* ordered GeS0.5Te0.5 (space group No. 8), -1.5% biaxial strain parallel to (100): PW91 volume per atom 24.3 Å³ per atom
* Ta4NbVN6 (space group No. 174), P = 7.5 GPa: r2SCAN unit-cell parameter a 5.132 Å, unit-cell parameter c 5.707 Å, crystallographic density D_x 12.14 g/cm3, average nearest-neighbor distance 2.056 Å, shortest center-to-vertex distance in the V coordination polyhedron 2.105 Å, first-shell V bond distance (max.) 2.105 Å
* B2 cobalt aluminide: r2SCAN (remark: without LO-TO splitting) top zone-centre optical mode 351 1/cm
* SiSe2 (space group Ibam), at 8 GPa: HSE06@PBE computed E_gap 1.01 eV; vs observed: SiSe2 (phase not stated) at ambient pressure: band gap 2.4 eV
* lonsdaleite germanium, starting from the lonsdaleite prototype: PBE volume per atom 24.1 Å³ per atom; vs observed: Ge (Fd-3m): volume 22.64 Å³/atom (298 K, diffraction)
* cubic perovskite lead titanium oxide: PBEsol VRH Poisson's ratio 0.278, isotropic aggregate V_P 6.211 km s⁻¹, v_t (polycrystal) 3.442 km s⁻¹, θ_D^el 497.8 K; vs observed: PbTiO3 (phase not stated): Poisson's ratio 0.2 (approximate, ceramic with PbTiO3 main phase); PbTiO3 (P4mm): Debye temperature 337 K (polycrystal, calorimetric, specific heat)
* ordered Si2Ge0.5Sn0.5C (space group No. 6), +4.5% biaxial strain parallel to (100): SevenNet-0 (machine-learned potential) volume per atom 17.1 Å³ per atom
* LaYAl2O6 (space group No. 121): r2SCAN m_e* 0.63 m0
* CdHgZnSe3 (space group No. 21): PBEsol ΔE relative to the Imm2 configuration -0.221 meV per atom
* TaMo2 (space group No. 164): PBEsol crystallographic density D_x 12.90 g/cm3, average nearest-neighbor distance 2.734 Å, unit-cell parameter a 4.469 Å, unit-cell parameter c 2.774 Å, average Ta-site bond length (8 nearest neighbors) 2.755 Å
* TaNbO5 (space group No. 11), P = 4 GPa: PBEsol directionally averaged hole effective mass (harmonic mean) 2.065 m0
* Pb2SnTiO6 (space group Amm2): PBE crystallographic density D_x 8.091 g/cm3, average nearest-neighbor distance 2.051 Å, unit-cell parameter a 3.999 Å, length of lattice vector b 7.999 Å, unit-cell parameter c 8.687 Å, average Sn-site bond length (5 nearest neighbors) 2.057 Å